First-principles data

[DFT (PBE)] marcasite FeTe2 [Pnnm], (010) surface, 9.2 Å film (remark: doubtful): density of states within about 0.2 eV of the Fermi energy = 0.823 states/eV per atom
[DFT-LDA] Ge₂N₂O(010) surface [Cmc2₁], slab thickness = 5.8 Å (remark: doubtful: it includes the strain energy of another functional's geometry): specific surface energy = 1.8 J m-2
[r2SCAN+rVV10] rhombohedral antimony selenide [R3̄m], sheet, 1L nanosheet: calculated bandgap = 0.8 eV [observed: bulk Sb2Se3 (orthorhombic, Pnma): band gap 1.2 eV (0 K, approximate)]
[DFT (PBE)] B2 cobalt aluminide(110) surface, slab thickness = 10.0 Å (remark: doubtful: it includes the strain energy of another functional's geometry): specific surface energy = 2.2 J m-2
[DFT (PBE)] ordered Sc₀.₇₅Ga₀.₂₅N(100) surface [I4/mmm], slab thickness = 9.0 Å: conduction band minimum below the vacuum level = 2.9 eV
[DFT (PBE)] ordered AlP₀.₅As₀.₅ [R3m]: second-order elastic constant C13 = 37.33 GPa, second-order elastic constant C33 = 149.4 GPa, second-order elastic constant C44 = 38.18 GPa, ν (Hill average) = 0.257, empirically estimated Vickers hardness = 6.539 GPa, vL (polycrystal) = 6.648 km/s
[DFT (PBEsol)] antimony, (0001) film, ca. 15 Å thick, outermost antimony exchanged for tin: density of states within about 0.2 eV of the Fermi energy = 0.694 states/eV per atom
[PBE+D3] Ga₆STe₅, sheet (remark: doubtful: it includes the strain energy of another functional's geometry): enthalpy of mixing from the two-dimensional end members GaS and GaTe of the same structure type = 14.93 meV/atom
[SevenNet-0 (machine-learned potential)] WMoCuAl5 [P4/mmm], Co substituting for Cu, 1 in 4: ΔE_sub = -0.2 eV
[DFT (PBEsol)] ThO2 [Fm-3m], N substituting for O, 1 in 16: calculated largest Eg near the Fermi energy = 3.791 eV, calculated HOMO-LUMO gap = 0.000 eV [observed: undoped ThO2 (Fm-3m): band gap 5.75 eV]
[DFT (PBE)] W2MoReSe4S4, sheet: largest on-site spin moment = 0.313 μ_B
[DFT (PBE)] ordered Sb₂S₁.₅Te₁.₅, sheet (remark: doubtful): ionization potential = 5.9 eV
[DFT-LDA] MnFeCoSi [F-43m]: spin polarization near the Fermi level = 19.03 %, largest on-site spin moment = 2.338 μ_B [observed: ordered moment 2.22 μB (polycrystal, for Mn, 295 K, XMCD sum rules)]
[PBE+U] cupric oxide [P4₂/mmc]: density of states within about 0.4 eV of the Fermi energy = 0.531 states/eV per atom
[PET-OMat-S (machine-learned potential)] MoS₄Zr [P6̄m2], Se-on-S substitution (Se_S) (next to 3 Mo), site fraction 1/16 (remark: doubtful: it includes the strain energy of another functional's geometry): ΔE_sub = 0.1 eV
[r2SCAN meta-GGA] C₂MoSi(112̄0) surface [P6₃mc], slab thickness = 4.7 Å: vacuum work function = 4.7 eV